{"compound": "Ca2AcCuS4", "space_group": "Cmcm, #63", "method": "r2SCAN shifted to the HSE06 gap", "refractive index at long wavelengths": 2.35, "electronic permittivity": 5.55, "refractive index at 589 nm": 2.48, "birefringence at long wavelengths": 0.091, "birefringence at 589 nm": 0.119, "onset of direct absorption at 1 per μm [eV]": 2.80}
{"compound": "CsNaMgO2", "space_group": "C2/c", "method": "r2SCAN shifted to the HSE06 gap", "refractive index at long wavelengths": 1.75, "electronic permittivity": 3.07, "refractive index at 589 nm": 1.78, "birefringence at long wavelengths": 0.028, "birefringence at 589 nm": 0.031, "Abbe number": 33}
{"compound": "AlSeCl7", "space_group": "P1", "method": "r2SCAN+rVV10 shifted to the HSE06 gap", "refractive index at long wavelengths": 1.90, "electronic permittivity": 3.62, "refractive index at 589 nm": 1.97, "birefringence at long wavelengths": 0.051, "birefringence at 589 nm": 0.057, "Abbe number": 18}
{"compound": "RbK2Tl3I6", "space_group": "C2/m, #12", "method": "r2SCAN+rVV10 shifted to the HSE06 gap", "refractive index at long wavelengths": 2.00, "electronic permittivity": 4.01, "refractive index at 589 nm": 2.09, "birefringence at long wavelengths": 0.006, "birefringence at 589 nm": 0.009, "Abbe number": 16}
{"compound": "Na2TlYCl6", "space_group": "R-3, #148", "method": "r2SCAN+rVV10 shifted to the HSE06 gap", "refractive index at long wavelengths": 1.72, "electronic permittivity": 2.94, "refractive index at 589 nm": 1.75, "birefringence at long wavelengths": 0.004, "birefringence at 589 nm": 0.005, "Abbe number": 31}
{"compound": "Cs2Ag2ThS4", "space_group": "C2/m", "method": "r2SCAN+rVV10 shifted to the HSE06 gap", "refractive index at long wavelengths": 2.30, "electronic permittivity": 5.27, "refractive index at 589 nm": 2.43, "birefringence at long wavelengths": 0.129, "birefringence at 589 nm": 0.176, "onset of direct absorption at 1 per μm [eV]": 2.87}
{"compound": "TlAgTeCl6", "space_group": "P312, #149", "method": "r2SCAN+rVV10 shifted to the HSE06 gap", "refractive index at long wavelengths": 2.10, "electronic permittivity": 4.41, "refractive index at 589 nm": 2.23, "birefringence at long wavelengths": 0.025, "birefringence at 589 nm": 0.036, "Abbe number": 10}
{"compound": "LiHCl2", "space_group": "Cm", "method": "r2SCAN+rVV10 shifted to the HSE06 gap", "refractive index at long wavelengths": 1.60, "electronic permittivity": 2.57, "refractive index at 589 nm": 1.62, "birefringence at long wavelengths": 0.162, "birefringence at 589 nm": 0.172, "Abbe number": 50}
{"compound": "KCaGeCl5", "space_group": "C2/c, #15", "method": "r2SCAN+rVV10 shifted to the HSE06 gap", "refractive index at long wavelengths": 1.77, "electronic permittivity": 3.12, "refractive index at 589 nm": 1.81, "birefringence at long wavelengths": 0.072, "birefringence at 589 nm": 0.083, "Abbe number": 25}
{"compound": "BaNd2CuO5", "space_group": "P4/mbm, #127", "method": "r2SCAN shifted to the HSE06 gap", "refractive index at long wavelengths": 2.09, "electronic permittivity": 4.35, "refractive index at 589 nm": 2.14, "birefringence at long wavelengths": 0.019, "birefringence at 589 nm": 0.032, "Abbe number": 28}
{"compound": "MoOSeCl7", "space_group": "P-1, #2", "method": "r2SCAN+U+rVV10 shifted to the HSE06 gap", "refractive index at long wavelengths": 2.16, "electronic permittivity": 4.67, "refractive index at 589 nm": 2.32, "birefringence at long wavelengths": 0.091, "birefringence at 589 nm": 0.145, "Abbe number": 7.6}
{"compound": "Sr2TiO4", "space_group": "P21/c", "method": "r2SCAN shifted to the HSE06 gap", "refractive index at long wavelengths": 1.87, "electronic permittivity": 3.48, "refractive index at 589 nm": 1.90, "birefringence at long wavelengths": 0.050, "birefringence at 589 nm": 0.054, "Abbe number": 39, "expt.": "Sr2TiO4 (I4/mmm): electronic permittivity = 4.5 (powder, infrared reflectivity fit)"}
{"compound": "Fr2KInF6", "space_group": "Fm-3m, #225", "method": "r2SCAN shifted to the HSE06 gap", "refractive index at long wavelengths": 1.52, "electronic permittivity": 2.32, "refractive index at 589 nm": 1.53, "Abbe number": 83, "onset of direct absorption at 1 per μm [eV]": 7.78, "calculated onset above band gap [eV]": 0.23}
{"compound": "BaCo2V2O8", "space_group": "I41/acd, #142", "method": "r2SCAN+U shifted to the HSE06 gap", "refractive index at long wavelengths": 2.14, "electronic permittivity": 4.58, "refractive index at 589 nm": 2.22, "birefringence at long wavelengths": 0.022, "birefringence at 589 nm": 0.019, "Abbe number": 19}
{"compound": "TlPdPaSe3", "space_group": "Cmcm, #63", "method": "r2SCAN+rVV10 shifted to the HSE06 gap", "refractive index at long wavelengths": 3.23, "electronic permittivity": 10.4, "refractive index at 589 nm": 4.09, "birefringence at long wavelengths": 0.416, "birefringence at 589 nm": 1.337, "onset of direct absorption at 1 per μm [eV]": 1.67}
{"compound": "NaPbClF2", "space_group": "Cmcm, #63", "method": "r2SCAN shifted to the HSE06 gap + SOC", "refractive index at long wavelengths": 1.81, "electronic permittivity": 3.28, "refractive index at 589 nm": 1.86, "birefringence at long wavelengths": 0.054, "birefringence at 589 nm": 0.063, "Abbe number": 26}
{"compound": "SrB2S4", "space_group": "Cccm", "method": "r2SCAN shifted to the HSE06 gap", "refractive index at long wavelengths": 2.16, "electronic permittivity": 4.67, "refractive index at 589 nm": 2.22, "birefringence at long wavelengths": 0.138, "birefringence at 589 nm": 0.153, "Abbe number": 27}
{"compound": "Ag2CoF4", "space_group": "Pbca, #61", "method": "r2SCAN+U shifted to the HSE06 gap", "refractive index at long wavelengths": 1.73, "electronic permittivity": 2.99, "refractive index at 589 nm": 1.77, "birefringence at long wavelengths": 0.002, "birefringence at 589 nm": 0.002, "onset of direct absorption at 1 per μm [eV]": 3.18}
{"compound": "SrAlF5", "space_group": "P212121, #19", "method": "r2SCAN shifted to the HSE06 gap", "refractive index at long wavelengths": 1.44, "electronic permittivity": 2.07, "refractive index at 589 nm": 1.44, "birefringence at long wavelengths": 0.005, "birefringence at 589 nm": 0.005, "Abbe number": 130}
{"compound": "C10H13NO5Rh", "space_group": "P-1, #2", "method": "r2SCAN+rVV10 shifted to the HSE06 gap", "refractive index at long wavelengths": 1.79, "electronic permittivity": 3.19, "refractive index at 589 nm": 1.83, "birefringence at long wavelengths": 0.338, "birefringence at 589 nm": 0.395, "Abbe number": 22}
{"compound": "Tl2BaSe2", "space_group": "R-3m", "method": "r2SCAN+rVV10 shifted to the HSE06 gap", "refractive index at long wavelengths": 2.79, "electronic permittivity": 7.80, "refractive index at 589 nm": 3.18, "birefringence at long wavelengths": 0.056, "birefringence at 589 nm": 0.027, "onset of direct absorption at 1 per μm [eV]": 2.52}
{"compound": "BaAg(SeO3)2", "space_group": "C2/c, #15", "method": "r2SCAN shifted to the HSE06 gap", "refractive index at long wavelengths": 2.26, "electronic permittivity": 5.10, "refractive index at 589 nm": 2.06, "birefringence at long wavelengths": 0.444, "birefringence at 589 nm": 0.428, "onset of direct absorption at 1 per μm [eV]": 1.49}
{"compound": "Sr2ZnPoO6", "space_group": "C2/m, #12", "method": "r2SCAN shifted to the HSE06 gap", "refractive index at long wavelengths": 2.21, "electronic permittivity": 4.90, "refractive index at 589 nm": 2.47, "birefringence at long wavelengths": 0.034, "birefringence at 589 nm": 0.047, "onset of direct absorption at 1 per μm [eV]": 2.30}
{"compound": "BaY2PdO5", "space_group": "P4/mbm, #127", "method": "r2SCAN shifted to the HSE06 gap", "refractive index at long wavelengths": 2.14, "electronic permittivity": 4.56, "refractive index at 589 nm": 2.19, "birefringence at long wavelengths": 0.082, "birefringence at 589 nm": 0.098, "Abbe number": 29}
{"compound": "LaFePoO6", "space_group": "P-31c, #163", "method": "r2SCAN+U shifted to the HSE06 gap", "refractive index at long wavelengths": 2.08, "electronic permittivity": 4.32, "refractive index at 589 nm": 2.16, "birefringence at long wavelengths": 0.090, "birefringence at 589 nm": 0.112, "Abbe number": 15}
{"compound": "Cs3Nd2TbTe6", "space_group": "C2/m, #12", "method": "r2SCAN+rVV10 shifted to the HSE06 gap", "refractive index at long wavelengths": 2.48, "electronic permittivity": 6.14, "refractive index at 589 nm": 2.80, "birefringence at long wavelengths": 0.128, "birefringence at 589 nm": 0.250, "onset of direct absorption at 1 per μm [eV]": 2.64}
{"compound": "C7H5BrO3", "space_group": "P-1, #2", "method": "r2SCAN+rVV10 shifted to the HSE06 gap", "refractive index at long wavelengths": 1.81, "electronic permittivity": 3.28, "refractive index at 589 nm": 1.87, "birefringence at long wavelengths": 0.504, "birefringence at 589 nm": 0.565, "Abbe number": 18}
{"compound": "MnSn2I6", "space_group": "P-31m, #162", "method": "r2SCAN+U+rVV10 shifted to the HSE06 gap", "refractive index at long wavelengths": 2.49, "electronic permittivity": 6.21, "refractive index at 589 nm": 2.72, "birefringence at long wavelengths": 0.121, "birefringence at 589 nm": 0.176, "onset of direct absorption at 1 per μm [eV]": 3.00}
{"compound": "RbSb(AsO4)2", "space_group": "R-3, #148", "method": "r2SCAN shifted to the HSE06 gap", "refractive index at long wavelengths": 1.69, "electronic permittivity": 2.86, "refractive index at 589 nm": 1.71, "birefringence at long wavelengths": 0.048, "birefringence at 589 nm": 0.053, "Abbe number": 41}
{"compound": "švenekite (CaH4As2O8)", "method": "r2SCAN shifted to the HSE06 gap", "refractive index at long wavelengths": 1.65, "electronic permittivity": 2.74, "refractive index at 589 nm": 1.67, "birefringence at long wavelengths": 0.052, "birefringence at 589 nm": 0.053, "Abbe number": 60}
{"compound": "KNiPuF6", "space_group": "P312, #149", "method": "r2SCAN+U shifted to the HSE06 gap", "refractive index at long wavelengths": 1.45, "electronic permittivity": 2.10, "refractive index at 589 nm": 1.46, "birefringence at long wavelengths": 0.036, "birefringence at 589 nm": 0.038, "Abbe number": 67}
{"compound": "Cs2GeS3", "space_group": "C2/m, #12", "method": "r2SCAN+rVV10 shifted to the HSE06 gap", "refractive index at long wavelengths": 1.95, "electronic permittivity": 3.80, "refractive index at 589 nm": 2.01, "birefringence at long wavelengths": 0.114, "birefringence at 589 nm": 0.135, "Abbe number": 21}